Formula  Space group  System  Theory  Result  observed
CsCoP3O9  P1  -  PBE+U  lattice parameter a 6.538 Å; b 6.539 Å; c-axis length 6.544 Å  -
GeSb2Se2Te2  Imm2  -  DFT-PBEsol  lattice parameter a 5.813 Å; b 5.884 Å; c-axis length 11.68 Å; crystallographic density Dx 6.062 g/cm^3; mean nearest-neighbour (NN) spacing 2.720 Å  -
WGeSi  Cm  +3% uniaxial strain parallel to [010]  DFT (LDA)  lattice parameter a 12.09 Å; b 4.715 Å; c-axis length 4.563 Å; crystallographic density Dx 11.10 g/cm^3; mean nearest-neighbour (NN) spacing 2.584 Å; d_min(W–first shell) 2.544 Å  -
In2Ga5N7  I-4m2  +0.8% biaxial strain parallel to (001)  DFT-PBEsol  lattice parameter a 3.293 Å; c-axis length 32.36 Å; crystallographic density Dx 6.401 g/cm^3; mean nearest-neighbour (NN) spacing 1.989 Å; d_min(Ga–first shell) 1.962 Å; longest Ga bond length in the first coordination shell 1.969 Å  -
NaInO2  R-3m  external pressure of 20 GPa  DFT-PBE  lattice parameter a 3.160 Å; c-axis length 15.34 Å; crystallographic density Dx 6.378 g/cm^3; mean nearest-neighbour (NN) spacing 2.200 Å  NaInO2 (CsCl2I type, R-3m) at ambient pressure: a = 3.235, c = 16.35 Å
CuCl  I41/amd  -  DFT-PBEsol  lattice parameter a 6.050 Å; c-axis length 8.834 Å; crystallographic density Dx 4.067 g/cm^3; mean nearest-neighbour (NN) spacing 2.125 Å; d_min(Cu–first shell) 2.125 Å; longest Cu bond length in the first coordination shell 2.125 Å  CuCl (cubic, F-43m): density 4.14 g/cm³ (298 K)
Pb2ZrSnO6  I4mm  -0.5% biaxial strain parallel to (001)  DFT-PBE  lattice parameter a 5.859 Å; c-axis length 8.442 Å; crystallographic density Dx 8.256 g/cm^3; mean nearest-neighbour (NN) spacing 2.159 Å; d_min(Pb–first shell) 2.605 Å; longest Pb bond length in the first coordination shell 2.605 Å  -
ilmenite-type ZnSnO3  -  -  DFT-PBEsol  lattice parameter a 5.315 Å; c-axis length 14.04 Å; crystallographic density Dx 6.731 g/cm^3; mean nearest-neighbour (NN) spacing 2.033 Å; d_min(Zn–first shell) 2.029 Å; longest Zn bond length in the first coordination shell 2.284 Å  a = 5.284, c = 14.091 Å (ilmenite, powder X-ray diffraction)
LaPd2Si2  I4/mmm  -  DFT-PBE  lattice parameter a 4.304 Å; c-axis length 9.973 Å; crystallographic density Dx 7.332 g/cm^3; mean nearest-neighbour (NN) spacing 2.622 Å; d_min(Si–first shell) 2.411 Å; longest Si bond length in the first coordination shell 2.508 Å  a = 4.284, c = 9.862 Å (ThCr2Si2-type tetragonal, powder X-ray diffraction)
SnSSe  R3m  -  DFT-PBE  lattice parameter a 7.648 Å; c-axis length 18.69 Å; crystallographic density Dx 4.835 g/cm^3; mean nearest-neighbour (NN) spacing 2.654 Å  -
tetragonal perovskite KNbO3  -  -  DFT-PBEsol  lattice parameter a 3.959 Å; c-axis length 4.076 Å; crystallographic density Dx 4.678 g/cm^3  a = 3.997, c = 4.063 Å (tetragonal); KNbO3 (Amm2): density 4.59 g/cm³ (298 K)
Co3Ni2Si10  I4/mmm  -1.6% biaxial strain parallel to (110)  DFT-PBE  lattice parameter a 3.808 Å; c-axis length 26.48 Å; crystallographic density Dx 4.978 g/cm^3; mean nearest-neighbour (NN) spacing 2.307 Å; d_min(Co–first shell) 2.293 Å; longest Co bond length in the first coordination shell 2.327 Å  -
ordered In0.75Ga0.25P  R3m  -1.5% uniaxial strain parallel to [0001]  DFT-PBEsol  lattice parameter a 4.094 Å; c-axis length 39.47 Å; crystallographic density Dx 4.678 g/cm^3; mean nearest-neighbour (NN) spacing 2.464 Å; d_min(P–first shell) 2.339 Å; longest P bond length in the first coordination shell 2.532 Å  -
ordered InCl0.5I0.5  Amm2  -  rev-vdW-DF2  lattice parameter a 4.687 Å; b 4.675 Å; c-axis length 12.30 Å; crystallographic density Dx 4.831 g/cm^3; mean nearest-neighbour (NN) spacing 3.017 Å  -
ZrSiC2  R3m  -  DFT (r2SCAN)  lattice parameter a 3.308 Å; c-axis length 16.90 Å; crystallographic density Dx 4.457 g/cm^3; mean nearest-neighbour (NN) spacing 1.973 Å; d_min(Zr–first shell) 2.118 Å; longest Zr bond length in the first coordination shell 2.255 Å  -
W2Mo2GeSi7  Pm  -  DFT-PBEsol  lattice parameter a 4.544 Å; b 4.544 Å; c-axis length 7.877 Å; crystallographic density Dx 8.462 g/cm^3; mean nearest-neighbour (NN) spacing 2.592 Å; β (conventional cell) 90.04 °  -